Al4AsP2Sb (R3m, rhombohedral) was studied in PBE, where its theoretical direct band gap equals 0.571 eV.

Within PBEsol, ordered In0.5Sc0.5N (P-4m2, tetragonal) is found to have a directionally averaged hole effective mass (harmonic mean) of 1.116 m₀.

Within PET-OMat-S+D3(BJ) (machine-learned potential), Br2Cl2Nb (Cm, monoclinic) (at 3 GPa) is found to have a mean atomic volume of 23.8 Å3/atom.

Within LDA, Ga2InO6Sc (P-3m1, trigonal) is found to have a theoretical bandgap of 2.13 eV.

bcc vanadium was studied in MACE-MPA-0 (machine-learned potential), where its mean atomic volume equals 13.2 Å3/atom. Experimentally, V (Im-3m) has a volume of 13.86 Å³/atom (diffraction).

BaMnO3 (R3m) (+4.5% biaxial strain in the (0001) plane) was studied in optB88-vdW, where its total magnetic moment per atom equals 0.20 μB/atom.

Ag2ClH (R-3m, rhombohedral) was studied in r2SCAN, where its enthalpy of formation equals -0.13 eV/atom.

Within GLLB-SC, NbO5Ta (P21/m, monoclinic) (at 8 GPa) is found to have a theoretical bandgap of 4.40 eV.